{"formula": "Cd5Se2Te3", "sg": "R3m", "xc": "PET-OMAD-S (machine-learned potential)", "volume [Å³ per atom]": 31.7}
{"formula": "MgNiCr4O8", "sg": "F-43m", "case": "+2.4% (111) biaxial strain", "xc": "GGA-PBEsol", "volume [Å³ per atom]": 10.4}
{"formula": "zircon-type hafnium(IV) silicate", "case": "+2.25% shear, axes [100] and [001]", "xc": "GGA-PBE", "remark": "without LO-TO splitting", "highest zone-center phonon [cm⁻¹]": 980, "measured": "unstrained HfSiO4 (I41/amd): highest zone-centre phonon = 1018 cm⁻¹ (Raman spectroscopy)"}
{"formula": "SnSi4C5", "sg": "P3m1", "xc": "GFN1-xTB (tight binding)", "elastic constant C13 [GPa]": 80.90, "elastic constant C33 [GPa]": 423.3, "elastic constant C44 [GPa]": 92.04}
{"formula": "CuAu-type InGaAs2", "xc": "r²SCAN+rVV10+SOC", "volume [Å³ per atom]": 25.2}
{"formula": "RbRu2Ge2", "sg": "Fddd", "case": "+2% (100) biaxial strain", "xc": "GGA-PBE", "remark": "doubtful", "density of states within about 0.2 eV of the Fermi level [states/eV per atom]": 0.547}
{"formula": "delafossite silver cobaltite", "sg": "R-3m", "xc": "GGA-PBE", "density [g/cm³]": 7.529, "mean distance to the nearest neighbour [Å]": 2.111, "lattice constant a [Å]": 2.848, "lattice constant c [Å]": 18.73, "mean distance from the Ag site to its 6 nearest neighbours [Å]": 2.700, "measured": "a = 2.873, c = 18.336 Å (3-layer polytype, powder)"}
{"formula": "LiPbTiH6", "sg": "F-43m", "xc": "GGA-PBE", "lattice constant a [Å]": 7.477, "density [g/cm³]": 4.260, "mean distance to the nearest neighbour [Å]": 1.933, "shortest distance from Li to its first shell of neighbours [Å]": 1.903, "longest distance from Li to its first shell of neighbours [Å]": 1.903}
{"formula": "FeCoB2", "sg": "Imma", "xc": "GGA-PBE", "density of states within about 0.2 eV of the Fermi level [states/eV per atom]": 0.575, "spin polarisation near the Fermi level [%]": -30.09, "largest spin moment on one atom [μB]": 1.230}
{"formula": "Pb5SiC2", "sg": "P3m1", "xc": "GGA-PBEsol", "lattice constant a [Å]": 3.328, "lattice constant c [Å]": 18.88, "density [g/cm³]": 9.980, "mean distance to the nearest neighbour [Å]": 2.490, "shortest distance from C to its first shell of neighbours [Å]": 1.436, "longest distance from C to its first shell of neighbours [Å]": 1.436}
{"formula": "Co3NiSi8", "sg": "Pm-3m", "case": "at 12 GPa", "xc": "GGA-PBE", "density of states within about 0.4 eV of the Fermi level [states/eV per atom]": 0.278}
{"formula": "WMoS3Se", "sg": "P3m1", "case": "-2.25% (0001) biaxial strain", "xc": "LDA (VWN)", "theoretical smallest direct gap [eV]": 1.464}
{"formula": "Li2Pd3SC8", "sg": "R-3m", "xc": "MACE-MPA-0 (machine-learned potential)", "remark": "doubtful: it relaxed to a cell whose proportions differ from the given one's by over 8%", "volume [Å³ per atom]": 15.2}
{"formula": "rock-salt HfC", "sg": "Fm-3m", "case": "+1% biaxial strain in the (001) plane", "xc": "PET-OMAD-S (machine-learned potential)", "volume [Å³ per atom]": 12.5}
{"formula": "lithium calcium orthosilicate", "sg": "P3_121", "xc": "MACE-MPA-0 (machine-learned potential)", "remark": "without LO-TO splitting", "highest zone-center phonon [cm⁻¹]": 943}
{"formula": "EuMnCoAs2", "sg": "I-4m2", "case": "uniaxial strain ∥ [110]: -1.2%", "xc": "GGA-PBEsol", "mean transverse strain [%]": 0.501}
{"formula": "Bi2AlFeO6", "sg": "Amm2", "xc": "WC", "hole mass (harmonic mean over directions) [m_e]": 2.768, "largest spin moment on one atom [μB]": 3.812}
{"formula": "ScInN2", "sg": "P4/mmm", "case": "+3% uniaxial strain along [001]", "xc": "r²SCAN", "theoretical band gap [eV]": 0.87}
{"formula": "NbMoS4", "sg": "P-6m2", "xc": "LDA", "remark": "doubtful: it includes the strain energy of another functional's geometry", "formation energy [eV per atom]": -1.16}
{"formula": "gadolinium copper oxide", "sg": "I4/mmm", "case": "+1.5% (001) biaxial strain", "xc": "MACE-MPA-0 (machine-learned potential)", "volume [Å³ per atom]": 13.3, "measured": "unstrained Gd2CuO4 (I4/mmm): volume = 12.75 Å³/atom (diffraction)"}
{"formula": "BaCoCu9Si4", "sg": "C2/m", "xc": "GGA-PBE", "largest spin moment on one atom [μB]": 0.000}
{"formula": "HfZr2TiO8", "sg": "I-4", "case": "uniaxial strain ∥ [001]: +1%", "xc": "PET-OMat-S (machine-learned potential)", "volume [Å³ per atom]": 11.3}
{"formula": "zinc-blende cadmium monosulfide", "sg": "F-43m", "case": "uniaxial strain ∥ [111]: +2%", "xc": "GGA-PBE", "remark": "without LO-TO splitting", "highest zone-center phonon [cm⁻¹]": 215, "measured": "CdS (F-43m): highest zone-centre phonon = 246 cm⁻¹ (film, 4.1 nm, 100 K, in situ resonant Raman)"}
{"formula": "Eu4OBr6", "sg": "P63mc", "xc": "PBE+U", "volume [Å³ per atom]": 29.8, "measured": "volume = 28.51 Å³/atom (diffraction)"}